| compound | symmetry | system | theory | result | measured |
|---|---|---|---|---|---|
| CuInS2 | R3m | - | DFT (PBEsol) | lattice parameter a 3.886 Å; c 19.05 Å; calculated density 4.849 g cm⁻³; mean NN distance 2.330 Å | CuInS2 (chalcopyrite, I-42d): density 4.75 g/cm³ |
| tellurium | P3121, #152 | uniaxially strained by -0.5% along [0001] | HSE06 hybrid DFT | lattice parameter a 4.686 Å; c 5.776 Å; calculated density 5.787 g cm⁻³; mean NN distance 2.791 Å; smallest first-neighbour distance of tellurium 2.791 Å; longest Te–neighbour distance in the first coordination sphere 2.791 Å | unstrained Te (A8, P3121): density 6.235 g/cm³ (293 K); unstrained Te (hexagonal, P3121): a = 4.457, c = 5.927 Å |
| B2 Ba1 O7 Sb2 | R32, #155 | - | DFT (PBEsol) | lattice parameter a 5.064 Å; c 22.13 Å; calculated density 5.213 g cm⁻³; mean NN distance 1.666 Å | - |
| Ag1 Cu1 In2 Te4 | I-42m, #121 | - | r2SCAN meta-GGA | lattice parameter a 6.371 Å; c 12.66 Å; calculated density 5.892 g cm⁻³; mean NN distance 2.667 Å | - |
| Ge1 S1 Se1 Sn1 | Cm, #8 | - | DFT (PBEsol) | lattice parameter a 13.79 Å; b-axis length 3.962 Å; c 8.347 Å; calculated density 5.483 g cm⁻³; mean NN distance 2.554 Å; angle β between the conventional lattice vectors a and c 126.6 deg | - |
| Mg2 Na2 P1 Sb1 | P4mm, #99 | - | r2SCAN meta-GGA | lattice parameter a 4.465 Å; c 7.283 Å; calculated density 2.828 g cm⁻³; mean NN distance 2.805 Å | - |
| Al2 Co3 Si1 | P4/mmm, #123 | - | r2SCAN meta-GGA | lattice parameter a 2.795 Å; c 8.476 Å; calculated density 6.493 g cm⁻³; mean NN distance 2.399 Å | - |
| CsCl-type VRu | - | - | r2SCAN meta-GGA | lattice parameter a 2.986 Å; calculated density 9.479 g cm⁻³; mean NN distance 2.586 Å; smallest first-neighbour distance of ruthenium 2.586 Å; longest Ru–neighbour distance in the first coordination sphere 2.586 Å | a = 3 Å (diffraction) |
| Al5 As2 P3 | Imm2, #44 | - | r2SCAN meta-GGA | lattice parameter a 3.928 Å; b-axis length 19.63 Å; c 5.550 Å; calculated density 2.931 g cm⁻³; mean NN distance 2.387 Å; smallest first-neighbour distance of arsenic 2.438 Å | - |
| Nb3Ru | P4/mmm | - | r2SCAN meta-GGA | lattice parameter a 3.223 Å; c 6.494 Å; calculated density 9.348 g cm⁻³; mean NN distance 2.788 Å; average distance between Nb and its 8 nearest neighbours 2.805 Å | - |
| F8 Sn2 Zr1 | C2/m, #12 | - | rVV10 | lattice parameter a 10.38 Å; b-axis length 7.701 Å; c 4.975 Å; calculated density 4.230 g cm⁻³; mean NN distance 2.102 Å; angle β between the conventional lattice vectors a and c 108.3 deg | - |
| chalcopyrite AIS | I-42d, #122 | - | r2SCAN meta-GGA | lattice parameter a 5.892 Å; c 11.33 Å; calculated density 4.843 g cm⁻³; mean NN distance 2.500 Å; smallest first-neighbour distance of sulfur 2.480 Å; longest S–neighbour distance in the first coordination sphere 2.559 Å | a = 5.828, c = 11.19 Å (chalcopyrite, L.T., 298 K), density 5 g/cm³ (chalcopyrite, low-temperature form) |
| S2 Se4 Sn3 | P-3m1, #164 | biaxially strained by +4.5% in the (0001) plane | HSE06+D3 | lattice parameter a 3.928 Å; c 17.96 Å; calculated density 5.094 g cm⁻³; mean NN distance 2.690 Å; smallest first-neighbour distance of sulfur 2.642 Å; longest S–neighbour distance in the first coordination sphere 2.642 Å | - |
| Hg1 Mg1 Se3 Zn1 | P3m1, #156 | - | HSE06 hybrid DFT | lattice parameter a 4.207 Å; c 10.29 Å; calculated density 5.551 g cm⁻³; mean NN distance 2.539 Å; smallest first-neighbour distance of selenium 2.464 Å; longest Se–neighbour distance in the first coordination sphere 2.655 Å | - |
| Al1 Ga1 In2 O6 | P-6m2, #187 | - | r2SCAN meta-GGA | lattice parameter a 3.293 Å; c 11.97 Å; calculated density 6.237 g cm⁻³; mean NN distance 1.962 Å; smallest first-neighbour distance of indium 2.183 Å; longest In–neighbour distance in the first coordination sphere 2.183 Å | - |
| In7As2Sb5 | R3m | - | DFT (PBEsol) | lattice parameter a 4.528 Å; c 77.52 Å; calculated density 5.654 g cm⁻³; mean NN distance 2.740 Å; smallest first-neighbour distance of antimony 2.796 Å; longest Sb–neighbour distance in the first coordination sphere 2.835 Å | - |
| C1 Ga1 Ti3 | Cmcm, #63 | - | r2SCAN meta-GGA | lattice parameter a 3.133 Å; b-axis length 10.67 Å; c 8.402 Å; calculated density 5.327 g cm⁻³; mean NN distance 2.231 Å; average distance between C and its 6 nearest neighbours 2.118 Å | - |
| HfTiSn2C4 | P3m1 | -1% biaxial strain in the (11-20) plane | r2SCAN meta-GGA | lattice parameter a 3.502 Å; c 11.31 Å; calculated density 7.011 g cm⁻³; mean NN distance 2.111 Å; smallest first-neighbour distance of hafnium 2.146 Å; longest Hf–neighbour distance in the first coordination sphere 2.158 Å | - |
| Cs4 Cu4 Se1 Te3 | Cm, #8 | uniaxially strained by -1.5% along [100] | r2SCAN meta-GGA | lattice parameter a 11.46 Å; b-axis length 10.56 Å; c 8.582 Å; calculated density 4.231 g cm⁻³; mean NN distance 2.846 Å; smallest first-neighbour distance of selenium 2.270 Å | - |
| diniobium nitride | Pnnm, #58 | - | r2SCAN meta-GGA | lattice parameter a 4.915 Å; b-axis length 5.424 Å; c 3.030 Å; calculated density 8.216 g cm⁻³; mean NN distance 2.162 Å | Nb2N (phase not stated): density 8.08 g/cm³ |
| Ca1 O6 S2 | R3, #146 | - | r2SCAN+D3(BJ) | lattice parameter a 5.583 Å; calculated density 2.205 g cm⁻³; mean NN distance 1.558 Å | - |
| Br1 Ca1 O1 | C2/m, #12 | - | r2SCAN+D3(BJ) | lattice parameter a 6.294 Å; b-axis length 4.433 Å; c 9.264 Å; calculated density 3.513 g cm⁻³; mean NN distance 2.240 Å; average distance between Br and its 3 nearest neighbours 2.861 Å | - |
| NbN | I41md | - | r2SCAN meta-GGA | lattice parameter a 2.905 Å; c 10.31 Å; calculated density 8.168 g cm⁻³; mean NN distance 2.219 Å; smallest first-neighbour distance of niobium 2.219 Å; longest Nb–neighbour distance in the first coordination sphere 2.263 Å | NbN (B1 (NaCl), Fm-3m): density 8.43 g/cm³ |
| Pt1 Se3 Ta1 Te1 | Cm, #8 | biaxially strained by -3.6% in the (100) plane | r2SCAN+D3(BJ) | lattice parameter a 14.37 Å; b-axis length 3.509 Å; c 5.932 Å; calculated density 9.019 g cm⁻³; mean NN distance 2.535 Å; smallest first-neighbour distance of tantalum 2.455 Å | - |
| Ca1 N2 Sn2 | R-3m, #166 | - | r2SCAN+D3(BJ) | lattice parameter a 3.348 Å; c 28.02 Å; calculated density 5.595 g cm⁻³; mean NN distance 2.330 Å | - |
| C2 Cr1 Ti1 | R3m, #160 | - | r2SCAN meta-GGA | lattice parameter a 2.916 Å; c 15.00 Å; calculated density 5.586 g cm⁻³; mean NN distance 2.051 Å | - |
| Rh4Ni | I4/m | - | r2SCAN meta-GGA | lattice parameter a 5.926 Å; c 3.741 Å; calculated density 11.89 g cm⁻³; mean NN distance 2.632 Å; smallest first-neighbour distance of nickel 2.642 Å; longest Ni–neighbour distance in the first coordination sphere 2.647 Å | - |
| Hg4 Mg2 S1 Se5 | Cm, #8 | biaxially strained by +1.5% in the (100) plane | HSE06 hybrid DFT | lattice parameter a 7.290 Å; b-axis length 13.03 Å; c 7.110 Å; calculated density 6.285 g cm⁻³; mean NN distance 2.576 Å; smallest first-neighbour distance of selenium 2.578 Å | - |
| Al1 Ga1 Na2 Se4 | I-42m, #121 | - | r2SCAN meta-GGA | lattice parameter a 7.628 Å; c 6.362 Å; calculated density 4.114 g cm⁻³; mean NN distance 2.607 Å | - |
| Ba1 Pd1 Zn2 | R-3m, #166 | biaxially strained by +1.2% in the (0001) plane | r2SCAN meta-GGA | lattice parameter a 4.473 Å; c 16.99 Å; calculated density 6.339 g cm⁻³; mean NN distance 2.780 Å; smallest first-neighbour distance of barium 3.265 Å; longest Ba–neighbour distance in the first coordination sphere 3.832 Å | - |
| C1 Ge3 Pb4 | P-4m2, #115 | biaxially strained by -1.5% in the (001) plane | r2SCAN meta-GGA | lattice parameter a 4.228 Å; c 12.52 Å; calculated density 7.856 g cm⁻³; mean NN distance 2.594 Å; smallest first-neighbour distance of carbon 2.433 Å; longest C–neighbour distance in the first coordination sphere 2.433 Å | - |
| HgZnSe2 | I-42d | at 4.5 GPa | HSE06 hybrid DFT | lattice parameter a 5.821 Å; c 11.49 Å; calculated density 7.230 g cm⁻³; mean NN distance 2.465 Å; mean bond length between the Se site and its 4 nearest neighbours 2.514 Å | - |